Simulation summary

Measurements on MgTa2O6 (P42/mnm) find a band gap of 4.28 eV (absorption edge in optical transmission). We ran HSE06, corrected for spin-orbit coupling on MgTa2O6 (P4_2/mnm, no. 136) and found that its computed electronic band gap is 4.46 eV.
We ran vdW-DF-cx on LiNO3 (R-3c) and found that its atomic volume is 9.7 A^3/atom.
In experiments on LiIn (Fd-3m), the C44 is 26.66 GPa (single crystal, 293 K, ultrasonic). We ran AM05 on B32 LiIn and found that its single-crystal elastic constant C33 is 41.3 GPa, its single-crystal elastic constant C44 is 31.3 GPa and its single-crystal elastic constant C66 is 31.3 GPa.
We ran revPBE on monoclinic CePO4 and found that its Ce spin magnetic moment ms is 0.95 μB.
As measured, Bi (R-3m) has a C33 of 37 GPa (trigonal, single crystal, 298 K), a C44 of 11.23 GPa (single crystal, 295 K) and a C66 of 19.41 GPa (290 K, ultrasonic pulse echo). We ran r2SCAN meta-GGA on Bi-I and found that its single-crystal elastic constant C33 is 26.7 GPa, its single-crystal elastic constant C44 is 12.0 GPa and its single-crystal elastic constant C66 is 25.0 GPa.
Experiment gives Bi12TiO20 (I23) a band gap of 3.1 eV (sillenite, single crystal). When Bi12TiO20 (I23, no. 197) (r2SCAN-optimized structure) is calculated with G0W0 and the Bethe-Salpeter equation, for the lowest exciton, which may be dark or indirect (remark: estimated for the indirect exciton, with the direct one at 3.82 eV), the computed optical bandgap is 3.41 eV.
When SnF4 (I4/mmm) is measured, the volume is 13.01 Å³/atom (diffraction). We ran PBE0 on SnF4 (I4/mmm, no. 139) and found that its atomic volume is 14.0 A^3/atom.
When LiTi2O4 (Fd-3m) is measured, the Debye temperature is 700 K (normal spinel, ceramic, 0 K, calorimetric, heat-pulse calorimetry). We ran PBE+D3 on spinel LiTi2O4 (Fd-3m) and found that its compressional wave velocity vp is 7.78 km/s, its S-wave velocity VS is 4.25 km/s and its Debye temperature TD is 641 K.